Computed values

LiMoOsGa (F-43m) | r²SCAN+SOC | N(E) within ~0.2 eV of EF: 0.105 states/eV per atom
InTe (R3m), biaxial ε∥ = -1.5%, (0001) plane | HSE06+D3(BJ) | cell volume per atom: 33.0 Å^3/atom [experiment: unstrained InTe (Fm-3m): volume = 29.22 Å³/atom (diffraction)]
Si6GeC5 (P31m) | mBEEF | calculated band gap: 2.00 eV
BP (P6_3/mmc) | HSE06 (remark: doubtful: it includes the strain energy of another functional's geometry) | energy relative to zinc blende: 1366 meV per atom